## Ca₂SnPF₃ in P6₃mc
r2SCAN results
density: 3.76 g/cm³
energy above competing phases: 22 meV/atom
cohesive energy: 4.84 eV/atom

## h-YMnO₃ in P6₃cm
r²SCAN+U results
volume: 12.4 Å³ per atom
experimental value: volume 12.52 Å³/atom (200 K, diffraction)

## GeSi₂O₆ in C2
r2SCAN results
computed least direct gap: 5.74 eV

## Rb₂ThIrO₆ in R3
r2SCAN results
volume: 18.2 Å³ per atom

## MgNiZrO₄ in P1
r²SCAN+U results
volume: 11.0 Å³ per atom

## Mg₃AgSb₃ in P3m1
PET-MAD, harmonic, on a structure that the potential relaxed and DFT didn't results
lowest optical phonon at Γ (negative if imaginary) by a learned potential: -87 cm⁻¹
highest phonon at Γ without the LO shift by a learned potential: 255 cm⁻¹
lowest phonon among the waves that double the cell (negative if imaginary) by a learned potential: -87 cm⁻¹
most imaginary phonon (negative, or 0 if there is none) by a learned potential: -87 cm⁻¹
top of the phonon spectrum by a learned potential: 304 cm⁻¹

## 1T-VS₂
r²SCAN+rVV10 results
remark: the magnetic order is undecided
net moment: 0.33 μB per atom

## CaRu₂Se₅ in Pmn2₁, non-spin-polarized
r2SCAN results
energy of formation: -0.90 eV per atom

## Sn₂WO₇ in P2₁
r²SCAN+rVV10 results
energy of formation: -2.07 eV per atom

## BaY₂Te₄ in Pnma, gap: HSE06, wavelength: 589, thickness: 500
r2SCAN results
computed Kane energy of the transition across the least direct gap: 0.00 eV

## Re₃Tc₅OsGe in Amm2
r2SCAN results
density: 15.20 g/cm³
energy above competing phases: 35 meV/atom
cohesive energy: 6.63 eV/atom
states at Fermi level: 0.71 per eV per atom

## Ta2Bi2O in I4/mmm
r²SCAN+rVV10 results
volume: 21.7 Å³ per atom